DFT results

Cs$_{3}$LiF$_{4}$ (C2/m) by r2SCAN => volume 22.2 Å³ per atom
Ba$_{2}$Au$_{2}$P (C2/m) by r2SCAN+rVV10 => volume 29.1 Å³ per atom
Sc$_{8}$CP$_{3}$S$_{4}$ (R$\bar{3}$m) by r2SCAN => volume 17.6 Å³ per atom
Au$_{3}$Bi$_{2}$Sb (Cmcm) by r2SCAN+rVV10 => volume 24.5 Å³ per atom
NaNb$_{2}$O$_{4}$(AsO$_{4}$) (P2$_{1}$/c) by r2SCAN => volume 13.0 Å³ per atom
RbH$_{2}$BrF$_{8}$ (C2/m) by r2SCAN => volume 15.4 Å³ per atom
Er$_{2}$Rh$_{3}$Ge$_{5}$ (C2/c) by r2SCAN => volume 17.4 Å³ per atom
Na$_{2}$HgCl$_{4}$ (Cmmm) by r2SCAN+rVV10 => volume 24.4 Å³ per atom
FeNiCu (P4/nmm) by r2SCAN => volume 11.3 Å³ per atom
PS (P2$_{1}$/c) by r2SCAN+rVV10 => volume 24.0 Å³ per atom [measured: PS (C2/c): volume 23.57 Å³/atom (diffraction)]
MgAg$_{2}$Ga$_{5}$ (Pbam) by r2SCAN => volume 17.8 Å³ per atom
CaLaFeMoO6 (Pc) by r2SCAN+U => volume 12.2 Å³ per atom
MgPd$_{4}$In$_{3}$ (I4/mmm) by r2SCAN => volume 17.0 Å³ per atom
RbCo$_{2}$CrCl$_{8}$ (R$\bar{3}$) by r2SCAN+U+rVV10 => volume 24.0 Å³ per atom
Zr$_{3}$TaRu$_{4}$ (R$\bar{3}$m) by r2SCAN => volume 16.9 Å³ per atom
MgCoSi$_{2}$ (Cmcm) by r2SCAN => volume 13.6 Å³ per atom